Computed values

compound	symmetry	system	theory	remark	result	measured
HfTaN	Pm	Pm chemical order, 42% hetero-pairs	r2SCAN meta-GGA	-	atomic volume 14.1 Å³ per atom	-
2H-SiC	P63mc	+2.4% biaxial strain in the (10-10) plane	PET-MAD-S 1.6 (machine-learned potential)	without LO-TO splitting	highest-frequency Γ mode without LO–TO splitting 795 cm^-1	unstrained SiC (3-layer polytype, F-43m): highest zone-centre phonon 795 cm⁻¹ (Raman)
half-Heusler ScNiSb	F-43m	-	PET-OMat-S (machine-learned potential)	-	atomic volume 18.9 Å³ per atom	-
NiBr2 (nickelous bromide)	P-3m1	input structure in space group C2/m	LDA (VWN)	-	maximum atom-resolved spin moment 1.340 Bohr magnetons	NiBr2 (CdCl2 type, R-3m): ordered moment 2 μB (for Ni)
AlB2-type titanium diboride	P6/mmm	-	r2SCAN meta-GGA	-	elastic constant C33 471.0 GPa; elastic constant C44 266.2 GPa; Hill-averaged Poisson ratio 0.117; longitudinal sound velocity v_l (polycrystalline) 11.70 km/s; transverse acoustic velocity v_T in polycrystalline form 7.710 km/s; Debye temperature derived from elastic moduli 1231 K	C33 439.3 GPa (single crystal), C44 250 GPa (hexagonal, single crystal, 298 K), Poisson's ratio 0.11 (298 K), longitudinal speed of sound 11.3 km/s (ceramic, average over several tests, plate impact tests), transverse speed of sound 7450 m/s (ceramic, ultrasonic), Debye temperature 1217 K (from elastic constants, resonant ultrasound spectroscopy)
YNbO4 (yttrium orthoniobate)	P21	(001) biaxial strain, ε = -2%	GW (G0W0 from PBE)	-	computed band gap 4.09 eV	unstrained YNbO4 (C2/c): band gap 4.1 eV (powder, absorption edge and luminescence excitation)
ilmenite-type silver bismuthate	-	(0001) biaxial strain, ε = -2.4%	GGA-PBEsol	-	atomic volume 14.3 Å³ per atom	unstrained AgBiO3 (R-3): volume 14.81 Å³/atom (diffraction)
TaW3N4	Amm2	+2% biaxial strain in the (001) plane	r2SCAN meta-GGA	-	DOS within ~0.2 eV of E_F 0.454 states/eV per atom; strain energy per atom 19.88 meV atom⁻¹; average in-plane stress (tensile positive) 15.12 GPa	-